1. BaIr2Cu (R3m), -1.2% biaxial strain in the (0001) plane: PBEsol theoretical band gap 0.00 eV
2. TiCuZnAl (F-43m), on the lattice of TiPdZnAl: HSE03+SOC theoretical band gap 0.00 eV
3. Sr3Bi2Se6 (R-3m), -1% uniaxial strain along [1-100]: vdW-DF-cx theoretical band gap 0.68 eV
4. Sc4GeSe2Te (P2/m): optB88-vdW theoretical band gap 0.00 eV
5. Al4P2AsSb (P3m1): M06-2X theoretical band gap 3.10 eV
6. K2TaSCl5 (I4mm), on the lattice of Rb2TaSCl5: PBEsol+SOC theoretical band gap 2.10 eV
7. RuIr3 (Pmmm): HSE12 theoretical band gap 0.00 eV
8. Ta2Ga (P63/mmc): LDA theoretical band gap 0.00 eV
9. θ-Al2O3 (C2/m), +1.6% uniaxial strain along [100]: HSE06 theoretical band gap 6.53 eV [experimental value: unstrained Al2O3 (θ, C2/m): band gap 7.4 eV]
10. orthorhombic Ag2SO4 (Fddd): HSE06 theoretical band gap 2.91 eV [experimental value: optical gap 3.86 eV (at room temperature, by diffuse reflectance, on a polycrystalline sample)]
11. IrRhZnGa (F-43m), -1.5% biaxial strain in the (110) plane: HSE06 theoretical band gap 0.00 eV
12. Pt5GaP (P4/mmm), -1.5% uniaxial strain along [110]: PBEsol theoretical band gap 0.00 eV
13. Ca2HfVSb4 (P2/m): HSE06 theoretical band gap 0.00 eV
14. MgAg2TiS4 (I-42m): r2SCAN theoretical band gap 1.41 eV
15. FeCo2PdN (P4/mmm), +3.38% shear strain between [110] and [001]: LDA+SOC theoretical band gap 0.00 eV
16. Hg2Zn3S3Te2 (Cm): r2SCAN theoretical band gap 0.42 eV
17. CuInW2O8 (C2/c): DD-RSH-CAM theoretical band gap 3.15 eV
18. Nb2PtAl3 (P63/mmc): HSE06 theoretical band gap 0.00 eV
19. Li2O (P42/mnm), started as P42/mnm: DD-r2SCANH theoretical band gap 6.89 eV [experimental value: Li2O (Fm-3m): band gap 8.0 eV]
20. GeHfO4 (P21/c): PBEsol0+SOC theoretical band gap 5.11 eV
21. PtCuZn4 (C2/m): LDA theoretical band gap 0.00 eV
22. Y2Ni6B (Fm-3m): HSE06 theoretical band gap 0.00 eV
23. Ba2CoO3 (Immm): HSE06 (remark: doubtful) theoretical band gap 2.14 eV
24. perovskite BiInO3 (Pna21), +2.4% biaxial strain in the (001) plane, other dimensions held: HSE06 theoretical band gap 4.11 eV